* calcium selenogallate (Cccm, #66): DFT (r2SCAN) mean atomic volume 25.5 Å³ per atom; vs experiment: CaGa2Se4 (Fddd): volume 25.00 Å³/atom (diffraction)
* La3Cu2 (I4/mmm, #139): DFT (r2SCAN) mean atomic volume 27.0 Å³ per atom
* SrSc2S4 (Pnma): DFT (r2SCAN) mean atomic volume 21.7 Å³ per atom; vs experiment: volume 21.44 Å³/atom (diffraction)
* Sr2Pt2Ga (C2/c): DFT (r2SCAN) mean atomic volume 23.5 Å³ per atom